First-principles data

compound; space group; system; method; computed E_gap [eV]; experiment
TaNb6MoC4; P3m1; -; r2SCAN meta-GGA; 0.0; -
YPd5Se; P4/mmm; -; AM05; 0.0; -
arsenic monoselenide (AsSe); #14; at 4 GPa; HSE06+D3(BJ); 1.2; AsSe (amorphous) at ambient pressure: optical gap 1.55 eV (298 K, photon energy where absorption coefficient is about 8 cm-1, optical transmission)
Hf3Ti3S2Se10; Cm; -; HSE06+D3(BJ); 0.6; -
Mg4SnTe4Se; Cm; -; HSEsol; 1.9; -
CdGa4Bi4Se; R3m; -; HSE06 hybrid DFT; 0.0; -
ErIrSi3; #107; +0.8% uniaxial strain along [001]; MGGAC; 0.0; -
Be2CuInTe4; I-42m; -; r2SCAN meta-GGA; 1.0; -
Ta4SiC2P; #187; -; v2-sregTM; 0.0; -
MgLa3Ru; Pm-3m; +1% biaxial strain in the (001) plane, other dimensions held; HSE06 hybrid DFT; 0.0; -
YRuPO; P4/nmm; +0.5% biaxial strain in the (001) plane; GGA-PBEsol; 0.0; -
ordered PbCuCrTe0.5S2.5; #6; -; mBJ; 0.7; -
TiPbSe; #129; -; HSE06 hybrid DFT; 0.0; -
Y2Al3Si2; #12; -1.2% biaxial strain in the (100) plane; HSE06 hybrid DFT; 0.0; -
gadolinium stannate (Gd2Sn2O7); #12; -; HSE06 hybrid DFT; 4.2; Gd2Sn2O7 (Fd-3m): band gap 4.9 eV (experimental value quoted from Pei et al.)
CaFeNiSi2; #119; -; r2SCAN+rVV10; 0.0; -